Calculated properties

orthorhombic Rb$_2$TlPO$_4$ (space group Imm2)
functional: r²SCAN
average volume per atom: 18.9 A^3/atom

hexagonal CuZnIn$_2$ (space group P6$_3$/mmc)
functional: GGA-PBEsol
lowest optical-branch frequency at the BZ center (negative for an imaginary mode): -53.83 cm⁻¹

YLuO3 (space group Pnma), +4.5% biaxial strain in the (001) plane, other dimensions held
functional: HISS
calculated energy gap: 6.40 eV

tetragonal YPd$_2$Ge$_2$ (space group I4/mmm)
functional: GAM
D(E) averaged from about 0.2 eV below to about 0.2 eV above E$_F$: 0.570 states/eV per atom

cubic YPtSb (space group F$\bar{4}$3m)
functional: GGA-PBEsol
m$_e$*: 0.05 m0

cubic NbFe$_5$ (space group F$\bar{4}$3m), at 6 GPa
functional: GGA-PBEsol
remark: without LO-TO splitting
highest-frequency Γ mode without LO–TO splitting: 452 cm⁻¹

AgMnInS3 (space group P1), -1% biaxial strain in the (001) plane
functional: GGA-PBEsol
magnetic moment: 0.00 Bohr magnetons per atom

trigonal SrRu$_2$O$_6$ (space group P$\bar{3}$1m), +1.6% biaxial strain in the (10-10) plane, other dimensions held
functional: r²SCAN
lowest optical-branch frequency at the BZ center (negative for an imaginary mode): 105.3 cm⁻¹

orthorhombic KNbO$_3$ (space group Amm2), -1.2% biaxial strain in the (001) plane
functional: GGA-PBEsol
calculated energy gap: 1.99 eV

Be4Se3O (space group P-43m), -1% uniaxial strain along [110]
functional: LDA
remark: without LO-TO splitting
highest-frequency Γ mode without LO–TO splitting: 663 cm⁻¹

trigonal KCdSbCl$_6$ (space group P312), -1% biaxial strain in the (0001) plane
functional: GGA-PBEsol
average volume per atom: 30.4 A^3/atom

monoclinic Ti$_{10}$CdIn (space group C2/m)
functional: HSE
lowest optical-branch frequency at the BZ center (negative for an imaginary mode): 26.44 cm⁻¹

monoclinic CuAlSe$_2$ (space group Pm), at 0.5 GPa
functional: HSE06+D3(BJ)
calculated smallest direct gap: 2.045 eV
measured: CuAlSe2 (I-42d) at ambient pressure: band gap = 2.67 eV (295 K)

cubic Cu$_2$Si (space group Fm$\bar{3}$m)
functional: r²SCAN
lowest optical-branch frequency at the BZ center (negative for an imaginary mode): 165.8 cm⁻¹

trigonal Zn$_2$Al$_2$Se$_5$ (space group P$\bar{3}$m1)
functional: rVV10
C13: 17.39 GPa
C33: 62.63 GPa
C44: 11.54 GPa
ν$_{VRH}$: 0.297

trigonal MgZn$_7$S$_6$O$_2$ (space group P3m1)
functional: LDA
energy relative to the composition-weighted average of MgZn$_7$O$_8$ and MgZn$_7$S$_8$ in their P3m1 forms: 53.69 meV per atom

tetragonal MgCd$_2$Sn (space group P4/mmm)
functional: rev-vdW-DF2
D(E) averaged from about 0.2 eV below to about 0.2 eV above E$_F$: 0.397 states/eV per atom

rhombohedral Pb$_4$ZnS$_4$Se (space group R3m)
functional: GGA-PBEsol
average volume per atom: 24.1 A^3/atom

tetragonal HfPdAgSi$_2$ (space group I$\bar{4}$m2)
functional: GGA-PBEsol
C33: 251.9 GPa
C44: 53.90 GPa
ħω_p (directional average): 4.454 eV
ω$_p$ (basal plane): 4.361 eV
c-axis Drude plasma frequency: 4.634 eV
bulk resistivity × MFP, directional mean: 15.40 10⁻¹⁶ Ω m²

CaMgF4 (space group I41/a)
functional: r²SCAN
density: 3.136 g cm⁻³
avg. NN distance r$_{NN}$: 1.976 Å
cell length a: 5.227 Å
lattice parameter c: 10.88 Å
⟨d⟩ from the Mg site to its 4 NNs: 1.907 Å

tetragonal Zr$_2$Au (space group I4/mcm)
functional: r²SCAN
heat of formation: -0.40 eV atom⁻¹

monoclinic Cs$_2$WO$_2$S$_2$ (space group C2/c), -2.25% biaxial strain in the (001) plane
functional: r²SCAN
remark: without LO-TO splitting
highest-frequency Γ mode without LO–TO splitting: 905 cm⁻¹

hexagonal ScRhGe (space group P$\bar{6}$2m)
functional: SevenNet-0 (machine-learned potential)
heat of formation: -1.03 eV atom⁻¹

orthorhombic Ge$_2$N$_2$O (space group Cmc2$_1$), -1% uniaxial strain along [010]
functional: GGA-PBEsol
static ε$_r$: 7.6

tetragonal MgPt$_2$In (space group I4/mmm)
functional: GGA-PBEsol
C13: 134.4 GPa
C33: 219.7 GPa
C44: 78.03 GPa
ħω_p (directional average): 6.806 eV
ω$_p$ (basal plane): 5.417 eV
c-axis Drude plasma frequency: 8.960 eV

hexagonal Y$_3$IrPd$_2$Al$_3$ (space group P$\bar{6}$2m)
functional: SCAN
D(E) averaged from about 0.2 eV below to about 0.2 eV above E$_F$: 0.666 states/eV per atom

VMo (space group Imma)
functional: r²SCAN
density: 8.495 g cm⁻³
avg. NN distance r$_{NN}$: 2.625 Å
cell length a: 3.067 Å
b lattice parameter: 4.260 Å
lattice parameter c: 8.790 Å
⟨d⟩ from the V site to its 14 NNs: 2.829 Å

CsRbLiSb (space group P21/m)
functional: GGA-PBEsol
remark: doubtful
static ε$_r$: 12.1

monoclinic SrGa$_4$O$_7$ (space group C2/c), +1.6% uniaxial strain along [001]
functional: MACE-MPA-0+D3(BJ) (machine-learned potential)
remark: without LO-TO splitting
highest-frequency Γ mode without LO–TO splitting: 765 cm⁻¹

rhombohedral WGa$_2$ (space group R$\bar{3}$m)
functional: r2SCAN+SOC
D(E) averaged from about 0.2 eV below to about 0.2 eV above E$_F$: 0.625 states/eV per atom

tetragonal Li$_2$MnSnSe$_4$ (space group I$\bar{4}$), +3% biaxial strain in the (001) plane
functional: HSE
calculated energy gap: 2.53 eV
measured: unstrained Li2MnSnSe4 (orthorhombic): band gap = 2.03 eV

trigonal Bi$_2$STeF$_2$ (space group P3m1)
functional: rVV10
calculated energy gap: 1.20 eV